First-principles data

formula  symmetry  case  experimental value  functional  remark  result
Sn₃Te₄  R3̄m, No. 166  -0.75% biaxial strain in the (0001) plane  -  r²SCAN+rVV10  -  density of states N(E) averaged over approximately EF ± 0.2 eV 0.194 states/eV per atom; E_strained − E_unstrained 1.023 meV/atom; average of the two in-plane principal stresses (tension taken as positive) -0.661 GPa
Ni₂AgAuSe₈  C2/m, No. 12  -  -  PET-OMat-S (machine-learned potential)  -  volume per atom 21.7 Å³ per atom
NiCuSn₈  C222, No. 21  -  -  r²SCAN+rVV10  doubtful: it includes the strain energy of another functional's geometry  formation energy from the elements 0.01 eV atom⁻¹
Sr₃MnN₃  P6₃/m, No. 176  +1% biaxial strain in the (0001) plane  -  DFT-HSE06  -  max. atomic spin moment ms 1.834 Bohr magnetons
BaZrAs2  P63/mmc  +1% biaxial strain in the (10-10) plane  -  OFR2  -  density of states N(E) averaged over approximately EF ± 0.2 eV 0.181 states/eV per atom
Y₂WMoGe₂C  Cm, No. 8  -1.5% uniaxial strain along [001]  -  DFT-PBEsol  -  volume per atom 17.5 Å³ per atom
NpNi₂Si₂  I4/mmm, No. 139  +1.5% biaxial strain in the (110) plane  -  DFT-PBEsol  -  volume per atom 14.6 Å³ per atom
Mo3Re5  P4/mmm  on the lattice of Mo3Cr5  -  PBEsol+SOC  -  density of states N(E) averaged over approximately EF ± 0.2 eV 0.777 states/eV per atom
ordered In₀.₅Ga₀.₅As  P3m1, No. 156  -  In0.5Ga0.5As (alloy, F-43m): band gap 0.81 eV  DFT-HSE06  -  computed band-gap energy 0.40 eV
L10 NiFe  P4/mmm, No. 123  +1.5% uniaxial strain along [110]  unstrained NiFe (P4/mmm): volume 11.49 Å³/atom (diffraction)  DFT-PBEsol  -  volume per atom 10.8 Å³ per atom
Na2H4ScO4Cl  P4/nmm  -  -  DFT-PBEsol  -  density ρ 2.089 g/cm³; nearest-neighbor distance averaged over all atoms 1.407 Å; a-axis lattice constant 7.851 Å; lattice parameter c 5.013 Å; Sc-site bond length averaged over the 4 nearest neighbours 1.982 Å
Mn₃Pb  P6₃/mmc, No. 194  at 2 GPa  -  DFT-PBEsol  -  volume per atom 13.8 Å³ per atom
TaFeGa₅  P4/mmm, No. 123  -  -  PBEsol+DMFT  -  largest screened d-shell local moment in the paramagnetic phase 0.224 Bohr magnetons; maximum instantaneous local moment of a d shell 1.681 Bohr magnetons; effective mass enhancement 1.160
CaSc₂O₄  Pnma, No. 62  at 5 GPa  -  ωB97X  -  computed band-gap energy 10.48 eV
SrPbSn₂O₆  P4₂/mcm, No. 132  -  -  G0W0+BSE  -  refractive index at 589 nm including excitonic effects 2.167
La₂Pt₈NiPd  P6/mmm, No. 191  -  -  PET-OMAD-S (machine-learned potential)  -  volume per atom 17.9 Å³ per atom
ordered GaTe₀.₅Se₀.₅  P3m1, No. 156  -  GaTe0.5Se0.5 (alloy, monoclinic, C2/m): band gap 1.8 eV (nanostructure, photoluminescence)  HSE06+D3  -  computed band-gap energy 1.32 eV
Rh₈Co  I4/mmm, No. 139  at 4 GPa  -  DFT-PBEsol  doubtful  max. atomic spin moment ms 1.430 Bohr magnetons
BaRh₃Zn₂  P6/mmm, No. 191  -3.6% biaxial strain in the (0001) plane  -  DFT-r2SCAN  -  volume per atom 17.2 Å³ per atom
Y₂RePt₃Si₄  P4̄m2, No. 115  +4.5% biaxial strain in the (001) plane  -  DFT (LDA)  -  density of states N(E) averaged over approximately EF ± 0.2 eV 0.409 states/eV per atom
ordered Ga₀.₅In₀.₅P₀.₅As₀.₅  Pmm2, No. 25  -  -  DFT-r2SCAN  -  volume per atom 24.2 Å³ per atom
Tl₄SnSe₈  R3m, No. 160  -2.25% uniaxial strain along [0001], other dimensions held  -  SCAN+rVV10  -  E_strained − E_unstrained 3.330 meV/atom; longitudinal stress in uniaxial tension (+) or compression (−) -1.615 GPa
RbCl2  I4/mmm  +1.5% biaxial strain in the (110) plane  -  r²SCAN+D3(BJ)  -  directionally averaged hole effective mass (harmonic mean) 1.192 mₑ; E_strained − E_unstrained 1.327 meV/atom; average of the two in-plane principal stresses (tension taken as positive) 0.400 GPa
Ba2PdNiSb2  P-6m2  +1.2% biaxial strain in the (0001) plane  -  DFT-HSE06  doubtful: the cells may be in different spin or electronic states, so their differences needn't come from the stated change  total magnetic moment per atom 0.06 μ_B/atom